Formula  Symmetry  System  Theory  Remark  Result  lab value
Cs₂CoO₃  Cm  -  r2SCAN+U  -  magnetic moment 0.00 μB/atom  -
LiNdMg₄Pt₃  Amm2  -  GGA-PBEsol  4f moments left out  magnetic moment 0.00 μB/atom  -
CaB₂O₄  Pbcn  -  HSE  -  mean atomic volume 11.2 Å³/atom  volume = 10.98 Å³/atom (diffraction)
LiPt₃B  P6̄2m  -  GGA-PBE  -  mean atomic volume 14.1 Å³/atom  volume = 13.63 Å³/atom (diffraction)
BaRh₂Si₂  I4/mmm  -  r²SCAN  -  D_calc 6.43 g/cm^3; energy relative to competing phases 20 meV atom⁻¹; cohesive energy per atom 5.39 eV per atom; density of states at the Fermi level 0.23 per eV per atom  -
GdLuFe₄  R3̄m  -  GGA-PBEsol  -  energy to promote an f electron to empty band states (Hubbard-I limit) 6.8 eV  -
baddeleyite-type TaON  -  -  GGA-PBE  -  mean atomic volume 10.9 Å³/atom  volume = 10.76 Å³/atom (diffraction)
LiMnP  Pnma  double counting: following, kelvin: 600  PBEsol+DMFT at 600 K, paramagnetic  -  DMFT spectral gap in the paramagnetic state 0.7 eV; largest long-time local moment (z component, paramagnetic DMFT) 4.3 μB; maximum DMFT instantaneous local moment √⟨m_z²⟩ 4.34 μB  -